First-principles data

RPA run on Heusler Mn2VAl, single point on the r2SCAN geometry (remark: from α-Mn) finished: ΔHf = -0.24 eV/atom
BEEF-vdW run on monoclinic indium niobate (InNbO4) in P2/c finished: ΔHf = -2.24 eV/atom
DFT-LDA run on monoclinic sodium nickel oxide finished: ΔHf = -1.37 eV/atom
vdW-DF3-opt2 run on Heusler Ru2MnSi in Fm-3m finished: ΔHf = -0.43 eV/atom
PET-OMat (a learned potential that was trained on PBE), at its own relaxed structure and not DFT's run on tetragonal uranium tetraboride (UB4) in P4/mbm finished: ΔHf = -0.50 eV/atom; vs experiment: formation enthalpy -245.7 kJ/mol (298 K)
HSEsol run on A15 Cr3Ga in Pm-3n finished: ΔHf = -0.07 eV/atom; vs experiment: formation enthalpy -47.1 kJ/mol, or -0.122 eV per atom (give or take 0.019, by high-temperature direct synthesis calorimetry)
revPBE+D3 run on hexagonal Hg3AsS4Br in P6_3mc finished: ΔHf = -0.22 eV/atom
LAK run on hexagonal Y5Sn3 in P6_3/mcm finished: ΔHf = -0.73 eV/atom; vs experiment: formation enthalpy -582.4 kJ/mol (calorimetry)
DFT-LDA run on o-LuFeO3 finished: ΔHf = -2.71 eV/atom
SCAN run on Cr3Si-type trimolybdenum silicide finished: ΔHf = -0.29 eV/atom; vs experiment: formation enthalpy -27.82 kcal/mol (298 K)
RPA run on XA-type Fe2CoSi, single point on the r2SCAN geometry (remark: from ferromagnetic hcp Co) finished: ΔHf = -0.29 eV/atom
B3LYP run on orthorhombic europium(III) fluoride finished: ΔHf = -4.00 eV/atom; vs experiment: formation enthalpy -1620 kJ/mol (orthorhombic)
vdW-DF3-opt2 run on A-lanthanum oxide finished: ΔHf = -3.63 eV/atom; vs experiment: formation enthalpy -1797 kJ/mol
rVV10 run on orthorhombic calcium zirconate finished: ΔHf = -3.54 eV/atom; vs experiment: formation enthalpy -1766.9 kJ/mol (perovskite, 298.15 K)
r2SCAN+D3 run on fluorite-type LaH2 in Fm-3m finished: ΔHf = -0.76 eV/atom; vs experiment: formation enthalpy -48.3 kcal/mol, or -0.698 eV/atom (298 K)
revPBE+D3 run on IrSi3 in P63mc finished: ΔHf = -0.01 eV/atom
rVV10 run on C15 LuRh2 finished: ΔHf = -0.72 eV/atom
revTPSS run on β-potassium sulfate finished: ΔHf = -1.86 eV/atom; vs experiment: formation enthalpy -1437.8 kJ/mol, or -2.1288 eV/atom (arcanite, 298 K)
r2SCAN+D4 run on alpha-iron tetraphosphide in P2_1/c finished: ΔHf = -0.38 eV/atom
HSEsol run on monoclinic phosphoric acid (H3PO4) in P2_1/c finished: ΔHf = -1.67 eV/atom; vs experiment: formation enthalpy -1279 kJ/mol (298.15 K)
r2SCAN+D4 run on chalcostibite CuSbS2 in Pnma finished: ΔHf = -0.33 eV/atom; vs experiment: formation enthalpy -126.9 kJ/mol (powder, 298 K, EMF with a Cu+ solid electrolyte)
PET-OMat (a learned potential that was trained on PBE), at its own relaxed structure and not DFT's run on tetragonal dimanganese antimonide in P4/nmm finished: ΔHf = 0.11 eV/atom; vs experiment: formation enthalpy -7.8 kcal/mol (298 K)
vdW-DF-cx run on orthorhombic La3CuO2S3 in Pnma finished: ΔHf = -2.54 eV/atom
DFT (PBE) run on monoclinic K3Ta2AsSe11 in Cc finished: ΔHf = -0.73 eV/atom
r2SCANh run on alpha-BeH2 in Ibam finished: ΔHf = -0.10 eV/atom; vs experiment: BeH2 (amorphous): formation enthalpy -19 kJ/mol
vdW-DF2 run on B2 NiAl in Pm-3m finished: ΔHf = -0.63 eV/atom; vs experiment: formation enthalpy -28.3 kcal/mol, or -0.614 eV/atom (CsCl type, 298 K)
r2SCAN0 run on Na2Te in Fm-3m finished: ΔHf = -1.19 eV/atom; vs experiment: formation enthalpy -1.21 eV/atom (298 K)
PBE+U run on trigonal rubidium iron molybdate (RbFeMo2O8) in P-3m1 finished: ΔHf = -2.01 eV/atom
r2SCANh run on orthorhombic K4Nb2S11 in Pca2_1 finished: ΔHf = -1.10 eV/atom
r2SCANh run on olivine-type Tm2ZnS4 finished: ΔHf = -2.03 eV/atom
r2SCAN+rVV10, corrected for spin-orbit coupling run on monoclinic Tl3CuNb2Se12 in P2_1/c finished: ΔHf = -0.50 eV/atom
PBE+D3 run on tetragonal holmium orthovanadate (HoVO4) in I4_1/amd finished: ΔHf = -3.06 eV/atom